* wurtzite cadmium selenide (P63mc, no. 186): B3LYP calculated energy gap 1.86 eV [measured: band gap 1.74 eV (α, 298 K)]
* cristobalite-type boron arsenate (I-4, no. 82): HSE06 calculated energy gap 6.71 eV
* B3N2P (I-4m2, no. 119): GW (G0W0 from PBEsol) calculated energy gap 2.11 eV
* zinc-blende gallium antimonide: r²SCAN+rVV10 calculated energy gap 0.48 eV [measured: band gap 0.72 eV (sphalerite)]
* hcp Y (P63/mmc): SCAN calculated energy gap 0.00 eV [measured: band gap 0 eV (α, a metal, no gap)]
* magnesium orthosilicate (Mg2SiO4) (Fd-3m, no. 227), +1.6% isotropic strain within the (001) plane: HSE06@PBE calculated energy gap 6.69 eV [measured: unstrained Mg2SiO4 (forsterite, Pnma): band gap 8.4 eV (single crystal)]
* Ti3Sb (Pm-3n, no. 223): PBEsol+SOC calculated energy gap 0.00 eV [measured: band gap 0 eV (A15, a metal, no gap)]
* rock-salt SrSe (Fm-3m), -2.4% uniaxial strain along [110]: GW (G0W0 from PBE) calculated energy gap 3.34 eV [measured: unstrained SrSe (NaCl type, Fm-3m): optical gap 3.73 eV (300 K, absorption edge)]
* RbLaO2 (R-3m, no. 166): HSE06@PBE calculated energy gap 4.93 eV
* BeZnSe2 (P3m1): GW (G0W0 from PBE) calculated energy gap 3.54 eV
* B1 lithium chloride, -3% isotropic strain within the (110) plane: PBE calculated energy gap 6.47 eV [measured: unstrained LiCl (Fm-3m): band gap 9.4 eV]
* w-boron nitride: GW (G0W0 from PBEsol) calculated energy gap 6.72 eV [measured: BN (adamantine): band gap 6.5 eV (300 K)]
* zirconium monosulfide (ZrS) (P4/nmm, no. 129), under +6.75% shear between [100] and [001]: AM05 calculated energy gap 0.00 eV [measured: unstrained ZrS (NaCl type, Fm-3m): band gap 0 eV (a metal, no gap)]
* In2AlP3 (P-3m1, no. 164): WC+SOC calculated energy gap 0.00 eV
* GaBAs2 (P-4m2, no. 115), -1.2% strain applied along the [110] axis: SCAN calculated energy gap 0.52 eV
* AlInN2 (Cm, no. 8): PBEsol calculated energy gap 1.19 eV [measured: Al0.5In0.5N (alloy, wurtzite, P63mc): optical gap 2.56 eV (film, sputtered on sapphire, degenerate n-type 10^20-10^21 cm-3, Burstein-Moss shifted)]
* D022 titanium trialuminide, +1.6% strain applied along the [001] axis: PBEsol calculated energy gap 0.00 eV [measured: unstrained TiAl3 (phase not stated): band gap 0 eV (metallic, no gap)]
* barium fluoride (BaF2) (Fm-3m, no. 225), fixed PbF2 cell: PBE calculated energy gap 7.22 eV [measured: unstrained BaF2 (Fm-3m): band gap 10.5 eV]
* Ti2VC3 (I4/mmm, no. 139): LDA calculated energy gap 0.00 eV
* LaCu2 (P6/mmm, no. 191), uniaxial [0001] strain of +2.4%, laterally clamped: PBEsol calculated energy gap 0.00 eV
* zinc-blende cadmium sulfide, uniaxial [111] strain of +3.6%, laterally clamped: HSE06@PBE calculated energy gap 1.87 eV [measured: unstrained CdS (cubic, F-43m): band gap 2.41 eV]
* rhombohedral antimony (R-3m, no. 166), -2.25% isotropic strain within the (10-10) plane: PBEsol calculated energy gap 0.00 eV [measured: unstrained Sb (amorphous): band gap 0.1 eV]
* Heusler TiRu2Al (Fm-3m): PBE calculated energy gap 0.00 eV
* WTaCSi (P3m1, no. 156): PBE calculated energy gap 0.00 eV
* potassium tetrabromopalladate(II) (K2PdBr4) (P4/mmm, no. 123): PBE0 calculated energy gap 3.26 eV [measured: optical gap 1.82 eV (single crystal, 8 K, optical absorption)]
* rock-salt rubidium bromide (Fm-3m, no. 225): GW (G0W0 from PBE) calculated energy gap 6.78 eV [measured: band gap 7.4 eV (rocksalt)]
* LaCuO2 (C2/m): PBEsol (remark: doubtful: it relaxed to a cell whose proportions differ from the given one's by over 8%) calculated energy gap 2.39 eV
* Mg2Ni3B (R-3m): PBEsol calculated energy gap 0.00 eV
* B1 cesium bromide: PBE+SOC calculated energy gap 4.30 eV [measured: CsBr (Pm-3m): band gap 7.3 eV]
* cubic cadmium telluride: HSE06@PBE calculated energy gap 1.47 eV [measured: band gap 1.5 eV (zinc blende)]
* InGaN2 (P-4m2, no. 115), -1.2% strain applied along the [001] axis: HSE06@PBE calculated energy gap 1.40 eV [measured: In0.5Ga0.5N (alloy, wurtzite, P63mc): band gap 1.75 eV (film, 295 K, optical absorption)]
* silicon-I: LDA (VWN) calculated energy gap 0.48 eV [measured: band gap 1.14 eV (undoped)]